r2SCAN meta-GGA run on Ra3AsAtI2 in Pmmm finished: enthalpy of formation = -1.7 eV atom⁻¹
r2SCAN meta-GGA run on byströmite (MgSb2O6) finished: magnetization M = 0.0 μB per atom
r2SCAN+U+rVV10 run on TlCoCl3 in Pnma finished: theoretical direct band gap = 3.02 eV
HSE06 hybrid DFT run on Rb2Li3AlO4 in Ibam finished: theoretical direct band gap = 5.89 eV
HSE06 hybrid DFT run on CaBe2O3 in Cmc21 finished: magnetization M = 0.0 μB per atom
r2SCAN meta-GGA run on AgMnVO4 in Pc finished: D_calc = 4.10 g/cm³, ΔE vs. competing phases = 117 meV/atom, E_coh = 5.06 eV atom⁻¹
DFT (PBE) run on Ta3Ni3IrB2 in Amm2 finished: enthalpy of formation = -0.6 eV atom⁻¹
HSE06 hybrid DFT run on Tl2InGaTe4 in I-42m finished: theoretical direct band gap = 1.02 eV; vs observed: Tl2InGaTe4 (alloy, I4/mcm): band gap 0.85 eV (thermal gap from resistivity and Hall carrier density)